Q: What does r²SCAN give for BaAgGa₆ [P4/mmm] (remark: metallic, and in good metals electrons carry most of the heat)?
A: The electronic thermal conductivity by Wiedemann Franz at 300 K is 28 W/(m K), the bulk over shear modulus is 1.99, the longitudinal sound speed is 3.90 km/s, the transverse sound speed is 2.14 km/s, the mean sound speed is 2.38 km/s, the Debye temperature is 257 K and the minimum lattice thermal conductivity is 0.60 W/(m K).

Q: What does r²SCAN give for La₂NiRhB₂N₂ [P4̄m2] (remark: metallic, and in good metals electrons carry most of the heat)?
A: The electronic thermal conductivity by Wiedemann Franz at 300 K is 31 W/(m K), the bulk over shear modulus is 2.24, the longitudinal sound speed is 5.97 km/s, the transverse sound speed is 3.16 km/s, the mean sound speed is 3.53 km/s, the Debye temperature is 442 K and the minimum lattice thermal conductivity is 1.2 W/(m K).

Q: What does r²SCAN give for BaPtIn₂ [Cmcm] (remark: metallic, and in good metals electrons carry most of the heat)?
A: The electronic thermal conductivity by Wiedemann Franz at 300 K is 25 W/(m K), the bulk over shear modulus is 2.06, the longitudinal sound speed is 3.12 km/s, the transverse sound speed is 1.69 km/s, the mean sound speed is 1.89 km/s, the Debye temperature is 187 K and the minimum lattice thermal conductivity is 0.40 W/(m K).

Experimentally, LaRu2Si2 (I4/mmm) has a Debye temperature of 320 K (polycrystal, calorimetric, low-temperature specific heat).
Task: estimate the r²SCAN result for LaRu₂Si₂ [I4/mmm] (remark: metallic, and in good metals electrons carry most of the heat).
Answer: electronic thermal conductivity by Wiedemann Franz at 300 K 44 W/(m K), bulk over shear modulus 1.58, longitudinal sound speed 5.60 km/s, transverse sound speed 3.28 km/s, mean sound speed 3.64 km/s, Debye temperature 414 K and minimum lattice thermal conductivity 0.99 W/(m K)

Task: estimate the r²SCAN result for ScMgRhPt [F4̄3m] (remark: metallic, and in good metals electrons carry most of the heat).
Answer: electronic thermal conductivity by Wiedemann Franz at 300 K 87 W/(m K), bulk over shear modulus 4.48, longitudinal sound speed 4.41 km/s, transverse sound speed 1.83 km/s, mean sound speed 2.07 km/s, Debye temperature 245 K and minimum lattice thermal conductivity 0.71 W/(m K)

Q: What does r²SCAN give for Er₂Mg₂Ru [I4/mmm] (remark: metallic, and in good metals electrons carry most of the heat)?
A: The electronic thermal conductivity by Wiedemann Franz at 300 K is 64 W/(m K), the bulk over shear modulus is 1.71, the longitudinal sound speed is 3.84 km/s, the transverse sound speed is 2.20 km/s, the mean sound speed is 2.45 km/s, the Debye temperature is 256 K and the minimum lattice thermal conductivity is 0.57 W/(m K).

Q: What does r²SCAN give for CaSn [Cmcm] (remark: metallic, and in good metals electrons carry most of the heat)?
A: The electronic thermal conductivity by Wiedemann Franz at 300 K is 19 W/(m K), the bulk over shear modulus is 1.62, the longitudinal sound speed is 4.19 km/s, the transverse sound speed is 2.44 km/s, the mean sound speed is 2.70 km/s, the Debye temperature is 258 K and the minimum lattice thermal conductivity is 0.52 W/(m K).

Task: estimate the r²SCAN result for Ta₆RhIr [Pm3̄] (remark: metallic, and in good metals electrons carry most of the heat).
Answer: electronic thermal conductivity by Wiedemann Franz at 300 K 37 W/(m K), bulk over shear modulus 1.96, longitudinal sound speed 4.97 km/s, transverse sound speed 2.74 km/s, mean sound speed 3.06 km/s, Debye temperature 354 K and minimum lattice thermal conductivity 0.88 W/(m K)

When LaNi2B2C (I4/mmm) is measured, the Debye temperature is 495 K (calorimetric, specific heat).
Task: estimate the r²SCAN result for LaNi2B2C [I4/mmm] (remark: metallic, and in good metals electrons carry most of the heat).
Answer: electronic thermal conductivity by Wiedemann Franz at 300 K 43 W/(m K), bulk over shear modulus 2.50, longitudinal sound speed 6.22 km/s, transverse sound speed 3.18 km/s, mean sound speed 3.56 km/s, Debye temperature 468 K and minimum lattice thermal conductivity 1.4 W/(m K)

Q: What does r²SCAN give for Ni₄PtAl₅ [P4/mmm] (remark: metallic, and in good metals electrons carry most of the heat)?
A: The electronic thermal conductivity by Wiedemann Franz at 300 K is 65 W/(m K), the bulk over shear modulus is 2.58, the longitudinal sound speed is 6.02 km/s, the transverse sound speed is 3.04 km/s, the mean sound speed is 3.41 km/s, the Debye temperature is 440 K and the minimum lattice thermal conductivity is 1.3 W/(m K).

Task: estimate the r²SCAN result for Fe8N [I4/mmm] (remark: metallic, and in good metals electrons carry most of the heat).
Answer: electronic thermal conductivity by Wiedemann Franz at 300 K (PBEsol) 24 W/(m K), bulk over shear modulus 2.32, longitudinal sound speed 6.38 km/s, transverse sound speed 3.34 km/s, mean sound speed 3.73 km/s, Debye temperature 496 K and minimum lattice thermal conductivity 1.4 W/(m K)

Task: estimate the r²SCAN result for HfAuGa [P6̄m2] (remark: metallic, and in good metals electrons carry most of the heat).
Answer: electronic thermal conductivity by Wiedemann Franz at 300 K 14 W/(m K), bulk over shear modulus 2.06, longitudinal sound speed 4.20 km/s, transverse sound speed 2.28 km/s, mean sound speed 2.54 km/s, Debye temperature 288 K and minimum lattice thermal conductivity 0.71 W/(m K)